Simulation summary

Q: What does PBEsol0 give for hexagonal lithium indate (LiInO<sub>2</sub>) (P-6m2)?
A: The computed band-gap energy is 2.6 eV.
Experimentally, LiInO2 (I41/amd) has an optical gap of 4.0 eV (from a Tauc plot, at an unstated temperature, by diffuse reflectance, on a powder).

Task: estimate the revPBE result for orthorhombic tridymite (silicon dioxide) (C222<sub>1</sub>) (biaxially strained by +1.5% in the (001) plane).
Answer: computed band-gap energy 6.4 eV
In the lab, unstrained SiO2 (phase not stated) shows a band gap of 9.0 eV (300 K).